- B11 TiAg (P4/nmm): DFT-PBEsol enthalpy of formation -0.08 eV/atom; vs experimental value: formation enthalpy = -3.199 kJ/mol (powder, direct synthesis calorimetry)
- L12 Pd3Fe: DFT-r2SCAN enthalpy of formation -0.15 eV/atom; vs experimental value: formation enthalpy = -63.99 kJ/mol (high-temperature direct synthesis calorimetry)
- CaZn2N2 (P-3m1): r2SCAN+rVV10 enthalpy of formation -0.60 eV/atom
- zinc-blende HgSe (F-43m): BEEF-vdW enthalpy of formation -0.07 eV/atom; vs experimental value: formation enthalpy = -10.4 kcal/mol, or -0.225 eV/atom (298 K)
- KSb5S8 (Pc): optB88-vdW enthalpy of formation -0.47 eV/atom
- Tl4CdI6 (P4/mnc): AM05 enthalpy of formation -0.58 eV/atom
- geikielite (MgTiO3) (R-3): BEEF-vdW, with its ensemble's spread enthalpy of formation -2.99 eV/atom; vs experimental value: formation enthalpy = -1571.1 kJ/mol, or -3.2567 eV/atom (298 K)
- cadmium ferrite (Fe2CdO4): DFT-HSE06 enthalpy of formation -1.55 eV/atom; vs experimental value: formation enthalpy = -1065 kJ/mol (298 K)
- ZnCu2GeSe4 (I-4): revPBE+D3 enthalpy of formation -0.26 eV/atom
- Hg3Cs2I8 (Cm): rev-vdW-DF2 enthalpy of formation -0.69 eV/atom
- DyCuGe (P63mc): MS2 enthalpy of formation -0.72 eV/atom
- monoclinic W18O49: HSE06, corrected for spin-orbit coupling enthalpy of formation -2.08 eV/atom; vs experimental value: formation enthalpy = -13800 kJ/mol, or -2.13 eV/atom (monoclinic)
- B6P (R-3m): DFT-PBEsol enthalpy of formation -0.29 eV/atom; vs experimental value: formation enthalpy = -129.7 kJ/mol (298 K, from white phosphorus; uncertainty up to 25 kcal/mol; assumed Debye temperature used, vapour equilibrium)
- tetragonal KO2 (I4/mmm): PBE+D3 enthalpy of formation -0.95 eV/atom; vs experimental value: formation enthalpy = -284.9 kJ/mol, or -0.9843 eV/atom (298.15 K, National Bureau of Standards evaluation of measured thermochemical data)
- Li2WO6Te (P2_1/c): PBE+U enthalpy of formation -2.05 eV/atom
- Nb3Se5Cl7 (P2_1/m): PBE0 (remark: it relaxed far from the starting structure) enthalpy of formation -1.15 eV/atom
- TiS3 (P2_1/m): MS2 enthalpy of formation -1.08 eV/atom
- Pt3Ta (P2_1/m): rev-vdW-DF2 enthalpy of formation -0.73 eV/atom
- CuSr2O2Cl2 (I4/mmm): HSE06+D3 enthalpy of formation -2.35 eV/atom
- La3Si2 (P4/mbm): DFT-r2SCAN enthalpy of formation -0.70 eV/atom
- Pt2B (P6_3/mmc): DFT-r2SCAN enthalpy of formation -0.19 eV/atom
- CsErZnSe3 (Cmcm): vdW-DF2 enthalpy of formation -1.47 eV/atom
- pyrite-type OsSe2: HSE06+D3 enthalpy of formation -0.44 eV/atom; vs experimental value: formation enthalpy = -120.1 kJ/mol (298.15 K)
- MnGeAs2 (I-42d): BLYP enthalpy of formation -0.03 eV/atom